First-principles data

Within r²SCAN, berthierite (FeSb2S4) [#62] (biaxially strained by -2.4% in the (001) plane) is found to have a volume of 20 Å^3/atom. Experiment gives unstrained FeSb2S4 (Pnma) a volume of 21.77 Å³/atom (diffraction).

Within PET-MAD-S 1.6 (machine-learned potential), ordered Si1.5Ge1.5N4 [#146] is found to have a volume of 10 Å^3/atom.

ordered Mg0.25Cd0.75Se [#156] was studied in revPBE, where its second-order elastic constant C33 equals 65.72 GPa and its second-order elastic constant C44 equals 12.37 GPa.

Within EAM (force field), MoAl2 [#123] is found to have a wavenumber of the lowest-lying optical phonon at the Brillouin zone centre (negative if imaginary) of -54.15 cm⁻¹.

Within GGA-PBEsol, lithium bromide [#225] (fixed LiCl cell) is found to have a nearest-neighbor distance averaged over all atoms of 2.530 Å and an average nearest-neighbor distance at the 6-coordinate Br site of 2.530 Å.

Within r²SCAN, CrNiB8 [#12] is found to have a magnetization M of 0.1 μB per atom.

Within GW (G0W0 from PBE), Al3PAs2 [I-4m2] is found to have a theoretical band gap of 2.1 eV.

LiBiV4O12 [P-1] (at 2.5 GPa) was studied in r²SCAN, where its conduction-band effective mass equals 2.27 m0.

Be5Zn [#191] was studied in GGA-PBE, where its density of states within about 0.2 eV of the Fermi energy equals 0.187 states/eV per atom, its arithmetic mean of the Voigt and Reuss shear moduli equals 95.79 GPa, its E_VRH equals 221.7 GPa, its second-order elastic constant C11 equals 223.7 GPa, its second-order elastic constant C12 equals 71.14 GPa and its second-order elastic constant C13 equals 24.90 GPa.

Within GGA-PBE, Zr2CrB2 [P4/mbm] (+3% biaxial strain in the (001) plane) (remark: not the ground state) is found to have a magnetization M of 0.2 μB per atom.

Within AM05, AgCuS [Pnma] is found to have a volume of 17 Å^3/atom. In experiments on AgCuS (Pmc21), the volume is 17.58 Å³/atom (13 K, diffraction).

Within WC, AlIn5N6 [#157] (remark: doubtful: it includes the strain energy of another functional's geometry) is found to have an enthalpy of formation of -0.4 eV/atom.

Within GGA-PBE, B2 NiMn [Pm-3m] (on the lattice of NiTi) is found to have a density of states within about 0.2 eV of the Fermi energy of 0.742 states/eV per atom, a mean carrier speed at the Fermi energy of 3.416 10⁵ m/s, a spin polarization near the Fermi level of -53.60 % and a largest atomic spin magnetic moment of 3.648 Bohr magnetons.

Within CHGNet 0.3.0 (machine-learned potential), YSc2N3 [#164] (biaxially strained by -1% in the (10-10) plane) is found to have a volume of 13 Å^3/atom.

Within r²SCAN, Na2PdF6 [#225] is found to have a volume of 13 Å^3/atom.

Within rev-vdW-DF2, Mo3SnSe8 [#187] (fixed Mo3SnS8 cell) is found to have a density of states within about 0.4 eV of the Fermi energy of 0.226 states/eV per atom.

Li2Au3H6 [#12] was studied in optB88-vdW, where its wavenumber of the lowest-lying optical phonon at the Brillouin zone centre (negative if imaginary) equals -282.9 cm⁻¹.

Within PET-OMat-S (machine-learned potential), WMoIrCoCu4 [#38] (biaxially strained by +1% in the (001) plane) is found to have a volume of 13 Å^3/atom.

Within BLYP, MnZnSe2 [P3m1] is found to have a volume of 26 Å^3/atom.

Within r²SCAN, InBP2 [#156] is found to have a volume of 18 Å^3/atom.

TiSiGeNbO8 [I-4m2] was studied in r²SCAN, where its enthalpy of formation equals -2.7 eV/atom.

Within r²SCAN+D3(BJ), In4Se3S [Cm] is found to have an enthalpy of formation of -0.7 eV/atom.

GeSi2N4 [#6] (pressure: 20 GPa) was studied in HSE06@PBE, where its theoretical lowest direct band-gap energy E_dir equals 5.841 eV.

Within PBE+D3(BJ), ZrSnS3Se [#156] (biaxially strained by -2.4% in the (0001) plane) is found to have a strain-induced change in total energy of 13.14 meV atom⁻¹ and a half-trace of the in-plane stress tensor (compression negative) of -3.917 GPa.